Computed values

Cs3SbO4 (space group Pnma), neutral O vacancy
functional: r²SCAN+rVV10
change of the net moment by a vacancy: 0.00 μB

Zr2TiN (space group Immm), (011) surface
functional: r²SCAN
work function: 3.62 eV

IrPtAlSi3 (space group No. 160), (0001) surface plane
functional: r²SCAN
surface energy: 1.14 J/m2

Na4MgWN4 (space group I222)
functional: HSE
formation energy: -0.42 eV/atom

rock-salt CaO (space group Fm-3m), no spin
functional: r²SCAN
formation energy: -3.22 eV/atom
lab value: CaO (Fm-3m): formation enthalpy = -633.9 kJ/mol (298 K)

La2O3 (space group Pnma)
functional: r²SCAN
volume: 15.9 Å³/atom
lab value: La2O3 (Ia-3): volume = 18.62 Å³/atom (diffraction)

CuNbO3 (space group No. 12), (111) surface plane
functional: r²SCAN
remark: perhaps lowered by a distortion
surface energy: 0.62 J/m2

Ru2HfGe (space group No. 225)
functional: HSE
magnetic moment: 0.00 μB/atom

Y2MgZrO6 (space group No. 14)
functional: HSE
calculated least direct gap: 6.37 eV

Mg2Pd2In (space group No. 127), (201) surface plane
functional: r²SCAN
remark: on (201), nearest to Pd
energy of CH4's fragments side by side in r2SCAN: 0.78 eV

Pa2CuAu3 (space group No. 25)
functional: r²SCAN
density: 15.10 g/cm³
energy above competing phases: 218 meV/atom
cohesive energy: 4.74 eV/atom
states at Fermi level: 0.95 per eV per atom

Ge3Ir2S3 (space group R-3), (02-21) surface
functional: r²SCAN
surface energy: 0.96 J/m2

Al3TaO7 (space group P-1)
functional: r²SCAN
bulk modulus: 209 GPa

Ti3O4 (space group No. 65)
functional: r²SCAN
formation energy: -2.98 eV/atom

CuZnAl (space group No. 216)
functional: r²SCAN
volume: 15.5 Å³/atom

Pb3Y4F18 (space group No. 217)
functional: r²SCAN
volume: 13.3 Å³/atom

Ag2MnTeO6 (space group P-31c), (0001) surface, slab: large
functional: the study of adsorption in HSE06+D4 (starting from r²SCAN's structures)
adsorption energy of H2O by HSE06+D4: -0.64 eV

Mg5Pd6Bi (space group No. 123)
functional: r²SCAN
bulk modulus: 103 GPa

LiScU2O4Cl8 (space group No. 5), (001) surface plane
functional: HSE06, as a correction to r²SCAN+rVV10
ionisation energy by HSE06: 8.97 eV

GdAg16Al7B8O32 (space group I-4)
functional: HSE
calculated band gap: 1.80 eV

Li3BaCaPN4 (space group No. 9)
functional: r²SCAN
volume: 12.2 Å³/atom

Sc4In2N3 (space group No. 166)
functional: r²SCAN
shear modulus: 63.9 GPa
Young's modulus: 164 GPa

Sc3Al2N2 (space group No. 139)
functional: r²SCAN
shear modulus: 103 GPa
Young's modulus: 243 GPa

GaB31N32 (space group No. 215), (110) surface plane
functional: r²SCAN
surface energy: 2.75 J/m2